Q: What does rev-vdW-DF2 give for a nanosheet of In2Sb6Se6TeS5?
A: The calculated electronic band gap is 0.8 eV.

Task: estimate the HSE06@PBE result for magnesium sulfide (space group P6_3mc, #186).
Answer: calculated electronic band gap 4.6 eV

Q: What does GGA-PBEsol give for a nanosheet of Hf3SnS6Se2 (remark: doubtful: the gap is so narrow that the bands may be crossed or inverted)?
A: The calculated electronic band gap is 0.0 eV.

Task: estimate the GGA-PBE result for Ge2Si (space group C2/m, #12).
Answer: calculated electronic band gap 0.5 eV

Task: estimate the HSE06 result for a gallium phosphide(110) slab (thickness t = 9.6 Å).
Answer: calculated electronic band gap 1.6 eV
When GaP (F-43m) is measured, the band gap is 2.3 eV (p-type).

Q: What does LAK give for the (110) surface of Si2CGe (space group I-42d) (8.8 Å film) (remark: doubtful: the gap is so narrow that the bands may be crossed or inverted)?
A: The calculated electronic band gap is 0.1 eV.

Q: What does GGA-PBEsol give for MgScSe2I (space group I-4m2)?
A: The calculated electronic band gap is 1.7 eV.

Task: estimate the GGA-PBE result for an α-quartz germanium dioxide(0001) slab (space group P3_121, #152) (thickness t = 7.7 Å).
Answer: calculated electronic band gap 2.5 eV
When bulk GeO2 (hexagonal, quartz type, P3121) is measured, the band gap is 6.6 eV.

Task: estimate the HSE06 result for zinc blende Si0.5Ge0.5 (space group F-43m, #216).
Answer: calculated electronic band gap 1.1 eV
In experiments on Si0.5Ge0.5 (alloy, amorphous), the optical gap is 1.43 eV (film, hydrogenated a-Si,Ge:H, about 50 at.% Ge, magnetron sputtered, Tauc plot).

Task: estimate the HSE06@PBE result for Al3In3P5As (space group P1, #1).
Answer: calculated electronic band gap 2.1 eV

Task: estimate the PBE0@PBE result for HgIn2Se4 (space group C2).
Answer: calculated electronic band gap 2.1 eV
In experiments on HgIn2Se4 (I-4), the band gap is 1.45 eV.

Task: estimate the r²SCAN result for a PtNiCuAl3(110) slab (space group P4mm, #99) (thickness t = 6.3 Å).
Answer: calculated electronic band gap 0.0 eV

Q: What does GGA-PBEsol give for Mg3As2P4 (space group P-43m, #215)?
A: The calculated electronic band gap is 0.0 eV.

Task: estimate the HSE06@PBE result for an ordered Sn0.5Ge0.5O2(100) slab (space group Cmmm, #65) (thickness t = 6.5 Å).
Answer: calculated electronic band gap 2.7 eV

Task: estimate the GGA-PBEsol result for LiScO2 (space group P41212).
Answer: calculated electronic band gap 4.3 eV

Q: What does HSE06@PBE give for Zn3Si2GeN6 (space group C2/m)?
A: The calculated electronic band gap is 2.8 eV.

Task: estimate the r²SCAN+D4 result for Zn6SeS2Te3 (space group P31m, #157).
Answer: calculated electronic band gap 0.8 eV

Task: estimate the HSE06@PBE result for rutile hafnium oxide.
Answer: calculated electronic band gap 5.7 eV
Experiment gives HfO2 (phase not stated) a band gap of 5.8 eV (approximate value).

Task: estimate the PBE0@PBE result for an ordered CdSe0.5Te0.5(100) slab (space group Pmn2_1, #31) (thickness t = 6.7 Å).
Answer: calculated electronic band gap 3.1 eV

Task: estimate the GGA-PBEsol result for lithium nitrate (space group R-3c, #167).
Answer: calculated electronic band gap 3.0 eV

Task: estimate the HSE06@PBE result for BiSb3SeS2Te3 (space group Cm, #8).
Answer: calculated electronic band gap 0.8 eV

Q: What does HSE06@PBE give for alpha-PbO2-type tin dioxide (space group Pbcn, #60)?
A: The calculated electronic band gap is 2.6 eV.
Experiment gives SnO2 (Pbcn) a band gap of 3.74 eV (film, optical transmission).

Q: What does optB86b-vdW give for a Cd2MgS3(11-20) slab (space group P3m1, #156) (thickness t = 8.2 Å)?
A: The calculated electronic band gap is 2.1 eV.

Q: What does HSE06 give for cubic double perovskite cesium silver indium bromide?
A: The calculated electronic band gap is 1.2 eV.
In the lab, it shows an optical gap of 2.36 eV (powder, diffuse reflectance).

Task: estimate the LDA result for lead selenide (space group Cmcm, #63).
Answer: calculated electronic band gap 0.6 eV
In the lab, PbSe (cubic, Fm-3m) shows a band gap of 0.28 eV (direct).

Task: estimate the r²SCAN result for a D022 zirconium trialuminide(100) slab (thickness t = 7.9 Å).
Answer: calculated electronic band gap 0.0 eV
Experimentally, bulk ZrAl3 (tetragonal, I4/mmm) has a band gap of 0 eV (a metal, no gap).

Q: What does GGA-PBE give for a GaAlO3(11-20) slab (space group R-3, #148) (thickness t = 9.9 Å)?
A: The calculated electronic band gap is 2.2 eV.
Experiment gives GaAlO3 (alloy, R-3c) a band gap of 6.45 eV (film, XPS energy-loss onset).

Q: What does SCAN give for CrGe2S3 (space group Immm)?
A: The calculated electronic band gap is 0.0 eV.

Q: What does HSE06@PBE give for a rutile-type zirconia(100) slab (thickness t = 9.8 Å)?
A: The calculated electronic band gap is 5.9 eV.
In experiments on bulk ZrO2 (phase not stated), the band gap is 5.6 eV (nominal reported gap).

Task: estimate the PBE0@PBE result for In2TeS (space group Pmn21).
Answer: calculated electronic band gap 1.3 eV

Task: estimate the HSE06@PBE result for HfSi2O6 (space group C2).
Answer: calculated electronic band gap 6.9 eV

Task: estimate the r²SCANh result for Mg2Zn2H5F3 (space group Cm, #8).
Answer: calculated electronic band gap 3.7 eV